Relaxed structures from a DFT study of Cu on Si's site in ZrSiO4 (I41/amd)

They can include metastable forms and reference structures, such as a clean host or a free molecule. Learned potentials proposed many of the starting structures, and made any amorphous part.

A periodic cell (CuO64Si15Zr16, charge -1, net moment 2 μB), relaxed in HSE06:
96
Lattice="6.6226 -6.6226 5.988 6.6226 6.6226 5.988 -6.6226 -6.6226 5.988" pbc="T T T"
O -1.214 -1.622 2.663
O 1.216 -1.624 2.664
Si 0 -1.645 3.739
Zr 3.282 1.655 3.779
O 3.308 -2.867 4.164
O 3.321 -0.441 4.168
O 0 -2.878 4.801
O 0 -0.463 4.849
Zr 0 -4.967 5.239
Si 3.313 -1.654 5.24
O -4.502 -4.967 5.627
O 4.505 -4.968 5.63
O -2.088 -4.968 5.679
O 2.09 -4.968 5.678
O 2.114 1.654 5.742
O 4.543 1.655 5.674
O 2.101 -1.66 6.316
O 4.527 -1.647 6.312
Si -3.322 -4.967 6.74
Si 3.323 -4.967 6.741
Zr 0 -1.662 6.724
Zr 6.624 -1.685 6.7
Zr 6.624 4.993 6.698
Si 3.345 1.655 6.77
O 6.629 -6.219 6.943
O 6.628 -3.718 6.945
O 0.001 -6.179 7.147
O 0.001 -3.756 7.147
O 6.623 0.435 7.167
O 6.622 2.874 7.166
O -3.346 -6.182 7.815
O 3.346 -6.182 7.817
O -3.344 -3.752 7.816
O 3.344 -3.752 7.816
O 3.352 0.434 7.838
O 3.352 2.877 7.837
Zr -3.32 -8.27 8.233
Zr 3.321 -8.27 8.235
Si 0 -4.967 8.232
Cu 6.618 -4.972 8.234
Zr 3.321 -1.665 8.234
Si 6.623 1.655 8.236
O -1.221 -8.238 8.629
O 1.222 -8.239 8.63
O -1.221 -1.698 8.629
O 1.222 -1.697 8.629
O 5.409 -1.69 8.652
O 7.838 -1.689 8.652
O -1.22 -4.967 9.301
O 1.219 -4.968 9.302
O 5.411 1.655 9.32
O 7.835 1.656 9.321
O 5.371 -4.962 9.525
O 7.872 -4.963 9.522
Si 0 -8.246 9.697
Si 0 -1.691 9.696
Si 6.623 -1.668 9.727
Zr 3.318 1.656 9.743
Zr 9.929 1.655 9.742
Zr 3.338 -4.967 9.771
O 3.318 -9.489 10.151
O 3.303 -7.063 10.157
O 3.302 -2.871 10.156
O 9.943 -2.871 10.157
O 3.316 -0.445 10.152
O 9.93 -0.445 10.151
O -0.001 -9.477 10.725
O 0 -0.459 10.723
O 0 -7.047 10.793
O 0 -2.889 10.793
O 6.623 -2.847 10.84
O 6.623 -0.433 10.789
Zr 0.002 -11.591 11.199
Si 3.311 -8.277 11.227
Zr 0 -4.969 11.228
Si 3.311 -1.657 11.228
Si 9.936 -1.657 11.228
Zr 6.622 -4.966 11.257
O 2.079 -4.967 11.663
O 4.509 -4.968 11.733
O 2.096 -8.27 12.299
O 4.522 -8.283 12.304
O 2.096 -1.666 12.299
O 4.523 -1.651 12.304
O 8.724 -1.65 12.305
O 11.15 -1.665 12.299
Zr 6.623 -1.65 12.713
Si 3.277 -4.967 12.76
O 6.623 -6.198 13.167
O 6.623 -3.737 13.167
O 3.269 -6.189 13.827
O 3.271 -3.746 13.827
Zr 3.303 -8.288 14.221
Si 6.623 -4.968 14.222
O 5.393 -4.968 15.277
O 7.853 -4.967 15.277

A periodic cell (CuO64Si15Zr16, charge -2, net moment 1 μB), relaxed in HSE06:
96
Lattice="6.6226 -6.6226 5.988 6.6226 6.6226 5.988 -6.6226 -6.6226 5.988" pbc="T T T"
O -1.205 -1.609 2.653
O 1.236 -1.64 2.689
Si 0.001 -1.645 3.735
Zr 3.251 1.639 3.802
O 3.32 -2.883 4.18
O 3.349 -0.46 4.16
O -0.006 -2.881 4.797
O -0.052 -0.474 4.855
Zr -0.001 -4.968 5.239
Si 3.309 -1.659 5.24
O 4.494 -5.02 5.625
O -4.497 -4.918 5.629
O -2.088 -4.961 5.683
O 2.087 -4.974 5.682
O 4.546 1.652 5.686
O 2.114 1.68 5.781
O 2.084 -1.648 6.299
O 4.508 -1.62 6.32
Si -3.323 -4.97 6.746
Si 3.323 -4.966 6.745
Zr -0.011 -1.66 6.721
Zr 6.607 -1.717 6.677
Zr 6.637 5.037 6.682
Si 3.355 1.664 6.786
O 6.78 -6.258 6.914
O 6.448 -3.67 6.906
O 0.003 -6.178 7.144
O -0.002 -3.758 7.144
O 6.617 0.436 7.168
O 6.63 2.877 7.168
O -3.324 -6.204 7.792
O 3.359 -6.173 7.826
O -3.363 -3.764 7.828
O 3.328 -3.732 7.791
O 3.372 2.888 7.849
O 3.35 0.442 7.852
Zr -3.317 -8.274 8.233
Zr 3.334 -8.257 8.235
Si 0.002 -4.968 8.238
Cu 6.651 -4.94 8.234
Zr 3.317 -1.661 8.235
Si 6.623 1.657 8.23
O -1.213 -8.24 8.615
O 1.233 -8.219 8.619
O -1.234 -1.716 8.62
O 1.214 -1.695 8.616
O 7.827 -1.708 8.64
O 5.387 -1.67 8.675
O -1.22 -4.973 9.3
O 1.222 -4.961 9.3
O 5.412 1.658 9.323
O 7.833 1.652 9.323
O 7.92 -5.143 9.562
O 5.333 -4.81 9.554
Si 0.009 -8.236 9.682
Si -0.009 -1.698 9.683
Si 6.62 -1.668 9.722
Zr 9.931 1.644 9.745
Zr 3.314 1.665 9.748
Zr 3.382 -4.953 9.787
O 3.327 -9.481 10.144
O 3.278 -2.854 10.148
O 9.917 -0.456 10.143
O 3.316 -7.061 10.162
O 9.931 -2.875 10.162
O 3.302 -0.429 10.169
O 0.025 -9.477 10.686
O -0.024 -0.457 10.688
O -0.004 -7.045 10.782
O 0.003 -2.889 10.782
O 6.673 -2.843 10.839
O 6.629 -0.433 10.785
Zr -0.002 -11.591 11.232
Si 3.309 -8.277 11.228
Zr 0.003 -4.965 11.228
Zr 6.622 -4.97 11.224
Si 3.313 -1.654 11.228
Si 9.936 -1.659 11.228
O 2.079 -4.965 11.673
O 4.511 -4.991 11.769
O 2.092 -8.282 12.293
O 4.512 -8.297 12.312
O 2.113 -1.689 12.308
O 4.539 -1.666 12.287
O 11.152 -1.652 12.294
O 8.733 -1.641 12.311
Zr 6.633 -1.654 12.708
Si 3.27 -4.976 12.773
O 6.621 -6.202 13.17
O 6.625 -3.734 13.169
O 3.252 -6.202 13.835
O 3.273 -3.754 13.839
Zr 3.289 -8.302 14.221
Si 6.623 -4.968 14.222
O 5.388 -4.969 15.274
O 7.857 -4.966 15.275

A periodic cell (CuO64Si15Zr16, charge -3), relaxed in HSE06 with forces of up to 0.12 eV/Å left:
96
Lattice="6.6226 -6.6226 5.988 6.6226 6.6226 5.988 -6.6226 -6.6226 5.988" pbc="T T T"
O -1.228 -1.639 2.678
O 1.229 -1.637 2.68
Si -0.001 -1.646 3.728
Zr 3.246 1.653 3.82
O 3.313 -2.874 4.175
O 3.337 -0.458 4.166
O 0.001 -2.881 4.796
O -0.001 -0.475 4.848
Zr -0.001 -4.97 5.238
Si 3.31 -1.659 5.241
O -4.498 -4.97 5.637
O 4.496 -4.968 5.634
O -2.089 -4.967 5.685
O 2.089 -4.968 5.684
O 4.555 1.655 5.702
O 2.115 1.659 5.82
O 2.092 -1.655 6.306
O 4.512 -1.634 6.315
Zr -0.001 -1.653 6.715
Zr 6.623 -1.715 6.656
Zr 6.623 5.043 6.666
Si -3.324 -4.969 6.754
Si 3.324 -4.968 6.752
Si 3.363 1.656 6.8
O 6.616 -6.31 6.888
O 6.619 -3.609 6.868
O 0.001 -6.178 7.138
O 0.001 -3.759 7.139
O 6.623 0.442 7.172
O 6.623 2.874 7.173
O -3.324 -6.197 7.802
O 3.326 -6.196 7.801
O -3.331 -3.741 7.804
O 3.33 -3.741 7.803
O 3.373 0.431 7.863
O 3.374 2.879 7.864
Zr -3.33 -8.261 8.231
Zr 3.331 -8.261 8.236
Si 0.001 -4.968 8.236
Cu 6.635 -4.917 8.235
Zr 3.331 -1.675 8.234
Si 6.623 1.658 8.233
O -1.224 -8.216 8.602
O 1.224 -8.216 8.602
O -1.225 -1.716 8.607
O 1.225 -1.716 8.606
O 5.395 -1.672 8.664
O 7.851 -1.672 8.664
O -1.215 -4.967 9.296
O 1.217 -4.967 9.295
O 5.412 1.654 9.329
O 7.833 1.654 9.33
O 5.274 -4.988 9.585
O 7.975 -4.995 9.59
Si 0.001 -8.226 9.666
Si 0 -1.706 9.669
Si 6.623 -1.671 9.714
Zr 3.382 -4.969 9.808
Zr 3.307 1.655 9.756
Zr 9.938 1.655 9.752
O 3.309 -9.499 10.163
O 3.289 -7.079 10.154
O 3.292 -2.857 10.153
O 9.952 -2.857 10.153
O 3.309 -0.439 10.162
O 9.936 -0.439 10.162
O 0 -9.475 10.644
O 0.001 -0.458 10.653
O 0 -7.034 10.764
O 0 -2.898 10.766
O 6.625 -2.848 10.828
O 6.623 -0.437 10.784
Si 3.313 -8.281 11.228
Zr 0.002 -4.963 11.229
Zr 6.622 -4.974 11.175
Si 3.313 -1.656 11.228
Si 9.933 -1.656 11.228
Zr 0 -11.59 11.281
O 2.069 -4.968 11.691
O 4.509 -4.966 11.807
O 2.111 -8.257 12.302
O 4.53 -8.279 12.294
O 2.11 -1.675 12.302
O 4.531 -1.66 12.292
O 8.716 -1.659 12.294
O 11.134 -1.677 12.303
Zr 6.622 -1.663 12.698
Si 3.261 -4.967 12.788
O 6.624 -6.207 13.172
O 6.623 -3.728 13.172
O 3.251 -6.193 13.851
O 3.25 -3.742 13.851
Zr 3.293 -8.297 14.22
Si 6.623 -4.968 14.221
O 5.384 -4.969 15.271
O 7.862 -4.968 15.271

A periodic cell (CuO64Si15Zr16, charge +1, net moment 2 μB), relaxed in HSE06 with forces of up to 0.16 eV/Å left:
96
Lattice="6.6226 -6.6226 5.988 6.6226 6.6226 5.988 -6.6226 -6.6226 5.988" pbc="T T T"
O -1.179 -1.574 2.627
O 1.229 -1.665 2.677
Si 0.006 -1.643 3.747
Zr 3.323 1.638 3.762
O 3.329 -2.891 4.178
O 3.341 -0.454 4.164
O -0.014 -2.884 4.8
O -0.067 -0.468 4.861
Si 3.309 -1.665 5.241
Zr 0.002 -4.968 5.251
O -2.115 -4.955 5.669
O 2.117 -4.98 5.669
O 4.561 -5.001 5.678
O -4.557 -4.928 5.673
O 2.121 1.67 5.692
O 4.548 1.651 5.664
O 2.091 -1.653 6.311
O 4.525 -1.65 6.32
Si -3.327 -4.97 6.748
Si 3.328 -4.963 6.749
Zr -0.014 -1.666 6.725
Zr 6.598 -1.57 6.722
Zr 6.645 4.886 6.723
Si 3.34 1.664 6.751
O 6.983 -6.144 6.996
O 6.261 -3.789 6.996
O 0.001 -6.18 7.148
O 0 -3.754 7.148
O 6.621 0.451 7.162
O 6.625 2.863 7.163
O -3.322 -6.192 7.814
O 3.385 -6.16 7.846
O -3.385 -3.774 7.844
O 3.321 -3.741 7.815
O 3.331 0.449 7.827
O 3.354 2.884 7.822
Zr -3.298 -8.286 8.242
Zr 3.322 -8.267 8.234
Si 0 -4.967 8.223
Zr 3.298 -1.647 8.24
Si 6.623 1.657 8.249
Cu 6.624 -4.969 8.278
O -1.207 -8.271 8.642
O 1.207 -1.663 8.644
O 7.802 -1.74 8.613
O 1.232 -8.251 8.652
O -1.229 -1.681 8.651
O 5.394 -1.644 8.664
O -1.215 -4.967 9.303
O 1.214 -4.967 9.304
O 5.41 1.658 9.319
O 7.837 1.654 9.318
O 7.813 -5.216 9.52
O 5.433 -4.719 9.519
Si 0.008 -8.262 9.714
Zr 3.298 -4.949 9.747
Si -0.008 -1.672 9.715
Si 6.617 -1.669 9.733
Zr 9.914 1.646 9.729
Zr 3.333 1.665 9.725
O 3.323 -9.484 10.143
O 9.924 -0.448 10.143
O 3.32 -7.054 10.163
O 3.284 -2.856 10.152
O 9.928 -2.88 10.163
O 3.294 -0.421 10.166
O 0.012 -9.478 10.785
O -0.007 -7.05 10.801
O 0.007 -2.884 10.801
O 6.686 -2.844 10.848
O -0.01 -0.455 10.786
O 6.638 -0.429 10.787
Zr 0.001 -11.591 11.099
Si 3.3 -8.277 11.232
Zr -0.001 -4.966 11.209
Si 9.946 -1.656 11.231
Si 3.314 -1.646 11.23
Zr 6.625 -4.968 11.292
O 2.075 -4.962 11.652
O 4.502 -4.98 11.679
O 2.066 -8.294 12.292
O 4.496 -8.306 12.33
O 2.098 -1.663 12.31
O 4.532 -1.658 12.3
O 8.749 -1.629 12.327
O 11.18 -1.638 12.291
Si 3.283 -4.976 12.738
Zr 6.64 -1.645 12.714
O 6.618 -6.195 13.16
O 6.627 -3.738 13.16
O 3.27 -6.195 13.81
O 3.292 -3.761 13.816
Zr 3.303 -8.29 14.227
Si 6.623 -4.967 14.204
O 5.401 -4.976 15.275
O 7.845 -4.959 15.275

A periodic cell (CuO64Si15Zr16, net moment 1 μB), relaxed in HSE06 with forces of up to 0.14 eV/Å left:
96
Lattice="6.6226 -6.6226 5.988 6.6226 6.6226 5.988 -6.6226 -6.6226 5.988" pbc="T T T"
O -1.196 -1.598 2.643
O 1.222 -1.641 2.675
Si 0.001 -1.642 3.746
Zr 3.325 1.641 3.753
O 3.318 -2.877 4.17
O 3.331 -0.444 4.162
O -0.007 -2.877 4.803
O -0.053 -0.46 4.856
Zr 0.001 -4.967 5.24
Si 3.311 -1.657 5.239
O 4.509 -5.02 5.625
O -4.506 -4.913 5.623
O -2.089 -4.961 5.677
O 2.091 -4.974 5.678
O 2.114 1.662 5.695
O 4.541 1.65 5.664
O 2.091 -1.65 6.309
O 4.523 -1.637 6.317
Si -3.325 -4.968 6.733
Si 3.326 -4.967 6.734
Zr -0.01 -1.664 6.728
Zr 6.609 -1.643 6.723
Zr 6.637 4.955 6.726
Si 3.333 1.659 6.753
O 6.823 -6.164 6.966
O 6.438 -3.77 6.969
O 0.003 -6.181 7.151
O -0.002 -3.753 7.151
O 6.619 0.44 7.163
O 6.626 2.871 7.164
O -3.326 -6.189 7.804
O 3.369 -6.164 7.837
O -3.369 -3.771 7.837
O 3.329 -3.746 7.805
O 3.331 0.443 7.827
O 3.346 2.881 7.821
Zr -3.309 -8.281 8.234
Zr 3.323 -8.268 8.233
Si 0.001 -4.967 8.226
Cu 6.613 -4.964 8.234
Zr 3.309 -1.654 8.233
Si 6.623 1.655 8.241
O -1.212 -8.259 8.64
O 1.227 -8.243 8.645
O -1.225 -1.691 8.646
O 1.213 -1.676 8.64
O 7.819 -1.714 8.63
O 5.402 -1.673 8.662
O -1.215 -4.97 9.303
O 1.216 -4.964 9.304
O 5.409 1.658 9.317
O 7.837 1.653 9.317
O 7.818 -5.165 9.499
O 5.424 -4.78 9.503
Si 0.005 -8.256 9.713
Zr 3.299 -4.953 9.745
Si -0.004 -1.679 9.714
Si 6.623 -1.671 9.733
Zr 9.926 1.645 9.741
Zr 3.32 1.666 9.739
O 3.33 -9.474 10.135
O 3.292 -2.867 10.15
O 9.917 -0.461 10.136
O 3.317 -7.048 10.162
O 9.929 -2.887 10.162
O 3.306 -0.435 10.158
O 0.01 -9.475 10.769
O -0.004 -7.049 10.802
O 0.005 -2.886 10.803
O 6.676 -2.852 10.843
O -0.007 -0.459 10.771
O 6.63 -0.435 10.79
Zr 0.001 -11.59 11.173
Si 3.306 -8.273 11.228
Zr -0.001 -4.967 11.227
Si 3.313 -1.655 11.228
Si 9.941 -1.662 11.228
Zr 6.621 -4.967 11.283
O 2.081 -4.963 11.654
O 4.507 -4.978 11.688
O 2.081 -8.284 12.293
O 4.507 -8.297 12.32
O 2.101 -1.676 12.306
O 4.533 -1.662 12.297
O 11.166 -1.651 12.294
O 8.739 -1.638 12.32
Si 3.287 -4.972 12.743
Zr 6.634 -1.647 12.716
O 6.619 -6.191 13.163
O 6.626 -3.744 13.162
O 3.275 -6.194 13.812
O 3.291 -3.756 13.817
Zr 3.301 -8.29 14.222
Si 6.623 -4.967 14.222
O 5.399 -4.971 15.282
O 7.847 -4.964 15.282

A periodic cell (CuO64Si15Zr16, net moment 3 μB), relaxed in DD-RSH-CAM:
96
Lattice="6.6226 -6.6226 5.988 6.6226 6.6226 5.988 -6.6226 -6.6226 5.988" pbc="T T T"
O -1.205 -1.639 2.663
O 1.206 -1.639 2.664
Si 0 -1.649 3.743
Zr 3.344 1.655 3.764
O 3.311 -2.861 4.164
O 3.324 -0.446 4.166
O 0 -2.867 4.811
O 0 -0.456 4.835
Zr 0.001 -4.968 5.24
Si 3.314 -1.654 5.24
O -4.511 -4.967 5.645
O 4.512 -4.968 5.644
O -2.1 -4.967 5.669
O 2.101 -4.968 5.669
O 2.118 1.655 5.698
O 4.534 1.655 5.672
O 2.107 -1.657 6.316
O 4.522 -1.643 6.314
Si -3.318 -4.968 6.737
Si 3.319 -4.968 6.736
Zr 0.001 -1.661 6.727
Zr 6.623 -1.621 6.717
Zr 6.623 4.931 6.717
Si 3.329 1.655 6.757
O 6.622 -6.229 6.993
O 6.623 -3.705 6.993
O -0.001 -6.174 7.151
O 0 -3.761 7.151
O 6.624 0.452 7.163
O 6.623 2.858 7.163
O -3.328 -6.174 7.816
O 3.328 -6.173 7.816
O -3.329 -3.762 7.816
O 3.329 -3.762 7.816
O 3.332 0.445 7.828
O 3.332 2.865 7.827
Zr -3.315 -8.275 8.234
Zr 3.316 -8.275 8.234
Si -0.001 -4.967 8.225
Cu 6.624 -4.967 8.234
Zr 3.316 -1.66 8.233
Si 6.623 1.655 8.243
O -1.209 -8.259 8.64
O 1.21 -8.259 8.641
O -1.21 -1.676 8.641
O 1.21 -1.676 8.641
O 5.417 -1.673 8.652
O 7.828 -1.673 8.651
O -1.204 -4.967 9.304
O 1.202 -4.968 9.304
O 5.416 1.654 9.317
O 7.83 1.656 9.317
O 5.36 -4.969 9.476
O 7.884 -4.968 9.474
Si 0 -8.262 9.712
Si 0 -1.673 9.712
Si 6.623 -1.663 9.731
Zr 3.317 1.655 9.741
Zr 9.929 1.655 9.741
Zr 3.274 -4.967 9.75
O 3.313 -9.483 10.152
O 3.3 -7.068 10.155
O 3.299 -2.866 10.153
O 9.946 -2.867 10.155
O 3.312 -0.451 10.152
O 9.933 -0.452 10.151
O 0 -9.473 10.771
O 0 -7.056 10.796
O 0.001 -2.878 10.796
O 6.623 -2.857 10.823
O 0.001 -0.462 10.771
O 6.624 -0.446 10.799
Zr 0 -11.59 11.187
Si 3.309 -8.276 11.228
Zr -0.001 -4.967 11.227
Si 3.309 -1.658 11.228
Si 9.937 -1.658 11.228
Zr 6.626 -4.968 11.269
O 2.09 -4.967 11.659
O 4.507 -4.967 11.683
O 2.101 -8.267 12.301
O 4.516 -8.28 12.304
O 2.102 -1.669 12.302
O 4.517 -1.655 12.303
O 8.73 -1.655 12.304
O 11.145 -1.668 12.301
Si 3.296 -4.968 12.743
Zr 6.623 -1.651 12.715
O 6.624 -6.179 13.155
O 6.624 -3.756 13.154
O 3.292 -6.177 13.814
O 3.293 -3.758 13.815
Zr 3.308 -8.283 14.222
Si 6.623 -4.967 14.222
O 5.411 -4.967 15.289
O 7.835 -4.967 15.29

A periodic cell (CuO64Si15Zr16, net moment 3 μB), relaxed in DD-RSH-CAM:
96
Lattice="6.6226 -6.6226 5.988 6.6226 6.6226 5.988 -6.6226 -6.6226 5.988" pbc="T T T"
O -1.201 -1.64 2.648
O 1.202 -1.64 2.648
Si 0 -1.655 3.734
Zr 3.27 1.655 3.81
O 3.323 -2.874 4.173
O 3.332 -0.461 4.171
O 0 -2.88 4.796
O 0 -0.481 4.839
Si 3.323 -1.664 5.243
Zr 0 -4.967 5.255
O -4.57 -4.968 5.677
O -2.135 -4.968 5.67
O 2.135 -4.968 5.67
O 4.571 -4.968 5.676
O 4.559 1.655 5.688
O 2.137 1.655 5.772
O 2.122 -1.663 6.322
O 4.544 -1.659 6.306
Zr 0 -1.66 6.71
Zr 6.623 -1.539 6.694
Zr 6.623 4.85 6.695
Si -3.345 -4.968 6.751
Si 3.346 -4.968 6.751
Si 3.365 1.655 6.783
O 6.622 -6.219 6.97
O 6.623 -3.714 6.967
O 0 -6.17 7.135
O 0 -3.764 7.135
O 6.623 0.46 7.169
O 6.623 2.851 7.169
O -3.361 -6.182 7.813
O 3.361 -6.182 7.813
O -3.361 -3.753 7.813
O 3.362 -3.753 7.813
O 3.376 0.441 7.851
O 3.376 2.869 7.851
Zr -3.312 -8.264 8.24
Zr 3.313 -8.265 8.241
Si 0 -4.967 8.222
Zr 3.313 -1.671 8.241
Cu 6.623 -4.962 8.263
Si 6.623 1.655 8.255
O -1.211 -8.247 8.625
O 1.212 -8.247 8.625
O -1.211 -1.687 8.626
O 1.212 -1.688 8.626
O 5.422 -1.673 8.636
O 7.824 -1.673 8.636
O -1.206 -4.967 9.293
O 1.206 -4.967 9.293
O 5.419 1.655 9.327
O 7.827 1.655 9.328
O 5.327 -4.969 9.561
O 7.919 -4.968 9.561
Si 0 -8.257 9.687
Si 0 -1.678 9.688
Si 6.623 -1.658 9.722
Zr 3.332 1.655 9.738
Zr 9.914 1.655 9.738
Zr 3.353 -4.968 9.798
O 3.301 -9.497 10.161
O 3.292 -7.084 10.159
O 3.292 -2.851 10.159
O 9.955 -2.851 10.159
O 3.301 -0.439 10.161
O 9.945 -0.439 10.161
O 0 -9.472 10.729
O 0 -0.462 10.731
O 0 -7.055 10.784
O 0 -2.879 10.784
O 6.623 -2.832 10.826
O 6.623 -0.432 10.784
Zr 0 -11.59 11.068
Si 3.3 -8.287 11.231
Zr 0 -4.967 11.174
Zr 6.623 -4.968 11.232
Si 3.3 -1.648 11.231
Si 9.946 -1.648 11.231
O 2.064 -4.968 11.676
O 4.487 -4.968 11.76
O 2.079 -8.282 12.293
O 4.501 -8.286 12.31
O 2.079 -1.653 12.294
O 11.167 -1.652 12.294
O 4.501 -1.649 12.309
O 8.745 -1.649 12.309
Zr 6.623 -1.653 12.698
Si 3.259 -4.968 12.771
O 6.623 -6.194 13.143
O 6.623 -3.741 13.142
O 3.247 -6.182 13.839
O 3.247 -3.754 13.839
Zr 3.31 -8.293 14.229
Si 6.623 -4.967 14.177
O 5.409 -4.967 15.253
O 7.837 -4.967 15.253

A periodic cell (CuO64Si15Zr16, charge -1, net moment 2 μB), relaxed in DD-RSH-CAM with forces of up to 0.21 eV/Å left:
96
Lattice="6.6226 -6.6226 5.988 6.6226 6.6226 5.988 -6.6226 -6.6226 5.988" pbc="T T T"
O -1.207 -1.623 2.663
O 1.21 -1.626 2.666
Si 0.001 -1.65 3.737
Zr 3.276 1.657 3.781
O 3.309 -2.859 4.166
O 3.318 -0.448 4.168
O 0 -2.871 4.802
O 0 -0.472 4.843
Zr 0 -4.967 5.238
Si 3.314 -1.654 5.241
O -4.49 -4.967 5.63
O 4.496 -4.968 5.636
O -2.093 -4.967 5.677
O 2.097 -4.968 5.677
O 2.121 1.655 5.735
O 4.533 1.655 5.674
O 2.108 -1.659 6.315
O 4.521 -1.649 6.312
Si -3.316 -4.967 6.741
Si 3.318 -4.967 6.743
Zr 0 -1.66 6.725
Zr 6.626 -1.691 6.698
Zr 6.626 4.993 6.691
Si 3.341 1.655 6.768
O 6.64 -6.222 6.95
O 6.636 -3.725 6.967
O 0.001 -6.172 7.149
O 0.001 -3.763 7.148
O 6.623 0.442 7.167
O 6.622 2.865 7.165
O -3.343 -6.176 7.813
O 3.344 -6.175 7.816
O -3.341 -3.758 7.813
O 3.342 -3.758 7.815
O 3.348 0.442 7.836
O 3.347 2.869 7.835
Zr -3.32 -8.27 8.232
Zr 3.321 -8.27 8.236
Si -0.001 -4.967 8.233
Cu 6.603 -4.985 8.233
Zr 3.321 -1.664 8.234
Si 6.623 1.654 8.235
O -1.213 -8.242 8.631
O 1.214 -8.243 8.631
O -1.214 -1.696 8.627
O 1.215 -1.695 8.627
O 5.415 -1.688 8.654
O 7.833 -1.686 8.655
O -1.214 -4.968 9.301
O 1.21 -4.968 9.303
O 5.417 1.655 9.319
O 7.828 1.656 9.32
O 5.368 -4.953 9.519
O 7.863 -4.956 9.499
Si 0.001 -8.249 9.699
Si 0 -1.69 9.694
Si 6.624 -1.661 9.728
Zr 3.318 1.656 9.741
Zr 9.931 1.656 9.741
Zr 3.338 -4.966 9.78
O 3.317 -9.482 10.151
O 3.305 -7.07 10.158
O 3.303 -2.863 10.157
O 9.941 -2.863 10.157
O 3.317 -0.452 10.152
O 9.931 -0.452 10.153
O 0 -9.469 10.732
O 0 -0.47 10.723
O 0 -7.057 10.793
O 0 -2.882 10.789
O 6.624 -2.836 10.837
O 6.624 -0.438 10.791
Zr 0.006 -11.592 11.205
Si 3.311 -8.277 11.227
Zr -0.001 -4.97 11.228
Si 3.312 -1.656 11.228
Si 9.936 -1.657 11.228
Zr 6.62 -4.964 11.251
O 2.085 -4.967 11.667
O 4.499 -4.967 11.734
O 2.104 -8.272 12.298
O 4.516 -8.282 12.303
O 2.104 -1.665 12.298
O 4.517 -1.651 12.303
O 8.732 -1.65 12.305
O 11.143 -1.663 12.299
Zr 6.623 -1.651 12.715
Si 3.277 -4.967 12.763
O 6.623 -6.189 13.164
O 6.624 -3.746 13.165
O 3.272 -6.182 13.828
O 3.273 -3.753 13.829
Zr 3.303 -8.287 14.22
Si 6.623 -4.968 14.222
O 5.402 -4.967 15.281
O 7.845 -4.967 15.279

A periodic cell (CuO64Si15Zr16, charge -2, net moment 1 μB), relaxed in DD-RSH-CAM with forces of up to 0.14 eV/Å left:
96
Lattice="6.6226 -6.6226 5.988 6.6226 6.6226 5.988 -6.6226 -6.6226 5.988" pbc="T T T"
O -1.202 -1.614 2.66
O 1.227 -1.637 2.69
Si 0.001 -1.646 3.735
Zr 3.254 1.643 3.809
O 3.318 -2.873 4.178
O 3.342 -0.464 4.164
O -0.006 -2.874 4.797
O -0.039 -0.48 4.854
Zr 0.001 -4.968 5.24
Si 3.308 -1.66 5.24
O 4.489 -5.006 5.626
O -4.49 -4.931 5.629
O -2.095 -4.962 5.683
O 2.094 -4.974 5.683
O 4.54 1.651 5.691
O 2.125 1.674 5.786
O 2.094 -1.649 6.301
O 4.504 -1.626 6.315
Si -3.322 -4.97 6.745
Si 3.323 -4.967 6.744
Zr -0.007 -1.66 6.719
Zr 6.61 -1.715 6.672
Zr 6.634 5.034 6.677
Si 3.356 1.661 6.79
O 6.745 -6.261 6.904
O 6.488 -3.668 6.897
O 0.002 -6.171 7.144
O -0.001 -3.764 7.144
O 6.619 0.445 7.168
O 6.627 2.866 7.168
O -3.328 -6.195 7.791
O 3.355 -6.17 7.819
O -3.358 -3.766 7.821
O 3.331 -3.741 7.79
O 3.354 0.447 7.855
O 3.371 2.878 7.852
Zr -3.323 -8.268 8.233
Zr 3.336 -8.255 8.234
Si 0.002 -4.968 8.237
Cu 6.645 -4.946 8.234
Zr 3.323 -1.669 8.232
Si 6.622 1.656 8.231
O -1.208 -8.236 8.613
O 1.223 -8.219 8.616
O -1.223 -1.716 8.616
O 1.209 -1.699 8.614
O 7.824 -1.703 8.646
O 5.395 -1.673 8.677
O -1.211 -4.971 9.298
O 1.213 -4.963 9.299
O 5.419 1.656 9.324
O 7.826 1.653 9.323
O 7.923 -5.103 9.571
O 5.33 -4.845 9.564
Si 0.007 -8.234 9.678
Si -0.006 -1.7 9.679
Si 6.621 -1.668 9.723
Zr 9.93 1.648 9.75
Zr 3.314 1.662 9.749
Zr 3.38 -4.956 9.791
O 3.322 -9.476 10.148
O 9.921 -0.46 10.146
O 3.311 -7.07 10.163
O 9.936 -2.865 10.163
O 3.284 -2.849 10.152
O 3.304 -0.44 10.166
O 0.019 -9.465 10.682
O -0.018 -0.469 10.683
O -0.003 -7.051 10.778
O 0.003 -2.882 10.779
O 6.66 -2.836 10.839
O 6.629 -0.44 10.785
Zr -0.002 -11.591 11.231
Si 3.31 -8.278 11.228
Zr 0.001 -4.965 11.226
Zr 6.621 -4.97 11.225
Si 3.314 -1.653 11.228
Si 9.935 -1.658 11.228
O 2.084 -4.965 11.677
O 4.499 -4.986 11.772
O 2.102 -8.277 12.292
O 4.508 -8.292 12.309
O 2.118 -1.684 12.304
O 4.528 -1.663 12.289
O 11.143 -1.657 12.293
O 8.737 -1.645 12.308
Zr 6.63 -1.653 12.706
Si 3.268 -4.974 12.776
O 6.622 -6.192 13.167
O 6.624 -3.743 13.167
O 3.252 -6.19 13.839
O 3.269 -3.76 13.842
Zr 3.288 -8.303 14.222
Si 6.623 -4.967 14.222
O 5.399 -4.969 15.277
O 7.847 -4.966 15.277
